First-principles data

Task: estimate the r2SCAN result for K2Pt [#225].
Answer: net spin moment 0.0 Bohr magnetons per atom

Task: estimate the an optimally tuned hybrid (PBE-based) result for Li2MgZrO4 [#119].
Answer: optimally tuned short-range exact-exchange fraction 28.9 % and spatial spread of the Wannier orbital on which the hybrid functional is tuned 1.01 Å²

Q: What does r2SCAN+D4 give for AsTeS [#14]?
A: The atomic volume is 28 Å^3/atom.

Task: estimate the r2SCAN result for K2RuBr6 [#14].
Answer: maximum spin polarization of the current over all directions 0.0 %, largest altermagnetic splitting between spin-up and spin-down bands 0.00 eV, mean altermagnetic band splitting 0.000 eV and energy of the lowest non-altermagnetic order relative to the lowest altermagnetic order -2.8 meV per magnetic atom

Q: What does r2SCAN+D4 give for Mo2S3 [#11]?
A: The atomic volume is 16 Å^3/atom.
As measured, Mo2S3 (P21/m) has a volume of 16.48 Å³/atom (diffraction).

Q: What does r2SCANh give for La3LuHf4O14 [R-3m]?
A: The theoretical lowest direct bandgap is 5.25 eV, the theoretical band gap including spin-orbit coupling is 5.16 eV, the density ρ is 8.38 g/cm3 and the energy relative to the most stable decomposition products is 25 meV per atom.

Task: estimate the r2SCAN+U result for Li2V2O5(SO4) [P-3] (no spin).
Answer: density ρ 2.24 g/cm3

Q: What does r2SCAN give for Sc2Re3Os [P63/mmc]?
A: The density-of-states ratio g(EF)/⟨g(E)⟩ (average taken on the fuller side) is 1.20 and the avg. density of states g(E) (fuller side) is 0.75 per eV per atom.